Calculated properties

V [Im-3m] by MACE-MPA-0 (machine-learned potential) -> volume 13.2 Å³ per atom; vs observed: volume 13.86 Å³/atom (diffraction)
monoclinic Y₂Al₃Si₂ [C2/m, No. 12] by PET-OMat-S (machine-learned potential) -> volume 19.2 Å³ per atom; vs observed: volume 19.11 Å³/atom (293 K, diffraction)
trigonal ordered Cd₀.₇₅Zn₀.₂₅S₀.₇₅Te₀.₂₅ [P3m1, No. 156], -1% uniaxial strain along [11-20] by DFT-HSE06 -> calculated smallest direct gap 0.579 eV
triclinic C₁₈H₁₂F₄ [P1̄, No. 2], +2% uniaxial strain along [010] by Hartree-Fock -> calculated band gap 7.61 eV
trigonal Hg₃SSe₂ [P3m1, No. 156] by DFT-PBEsol -> volume 27.8 Å³ per atom
Ba3ZnN2O [P4/mmm] by DFT-PBEsol -> electron effective mass 0.53 electron masses
cubic SnHg₃S₄ [P4̄3m, No. 215], +2% biaxial strain in the (001) plane, other dimensions held by r2SCAN+SOC (remark: doubtful) -> hole mass (harmonic mean over directions) 0.997 m_e
tetragonal Ca₂FeTaO₆ [P4/mmm, No. 123] by DFT-r2SCAN -> formation energy -2.85 eV per atom
monoclinic Rb₂Li₄Ac₂BiSb₃ [Cm, No. 8] by PET-MAD-S 1.6 (machine-learned potential) -> volume 32.5 Å³ per atom
rhombohedral Ag₄Pt [R3̄m, No. 166] by AM05 (remark: doubtful: it includes the strain energy of another functional's geometry) -> formation energy -0.02 eV per atom
hexagonal Zr₄AuC₂As [P6̄m2, No. 187] by DFT-PBEsol -> volume 16.2 Å³ per atom
monoclinic YAuSn₂S₄ [P2/m, No. 10] by DFT-r2SCAN -> formation energy -0.80 eV per atom
tetragonal VCu₆In [P4/mmm, No. 123], on the lattice of VPd6In by DFT-r2SCAN -> mean distance to the nearest neighbour 2.723 Å, mean distance from the Cu site to its 12 nearest neighbours 2.783 Å
tetragonal Hf₂NbGe₂ [P4/mbm, No. 127] by DFT-HSE06 -> formation energy -0.79 eV per atom
LaPdGaSi [Cmcm] by DFT-r2SCAN -> density of states within about 0.2 eV of the Fermi level 0.471 states/eV per atom, shear modulus (Hill average) 50.91 GPa, Young's modulus (Hill average) 130.0 GPa, Poisson's ratio (Hill average) 0.277, longitudinal speed of sound in a polycrystal 4.883 km/s, transverse speed of sound in a polycrystal 2.713 km/s
Cu2RhCo4Ni [P4/mmm] by MACE-MPA-0 (machine-learned potential) -> formation energy 0.11 eV per atom
tetragonal Au₄Sn₂BiSb [I4̄m2, No. 119] by DFT-PBEsol -> density of states within about 0.2 eV of the Fermi level 0.409 states/eV per atom
orthorhombic NbAg₂ [Immm, No. 71], on the lattice of NbPd2 by MS-PBEl -> calculated band gap 0.00 eV
orthorhombic RhAlCu₂ [Pmm2, No. 25], -3% biaxial strain in the (001) plane by SevenNet-0 (machine-learned potential) -> energy relative to the unstrained cell 10.69 meV/atom, mean in-plane stress, positive in tension -4.315 GPa
orthorhombic In₂AlSb₃ [Imm2, No. 44] by DFT-r2SCAN -> electron effective mass 0.04 electron masses
C8H10ClN3O [P-1], at 1 GPa by rVV10 -> calculated smallest direct gap 2.651 eV
orthorhombic K₂TlPO₄ [Imm2, No. 44], -0.75% biaxial strain in the (001) plane by HLE17 -> calculated smallest direct gap 4.900 eV
orthorhombic Cs₂PtBi₂ [Cmcm, No. 63], on the lattice of Cs2PtSb2 by TASK -> calculated smallest direct gap 1.112 eV
monoclinic ordered In₁.₅Ga₀.₅S₂Te [Cm, No. 8], at 6 GPa by DFT-r2SCAN -> longest distance from Te to its first shell of neighbours 2.723 Å, change in volume -15.58 %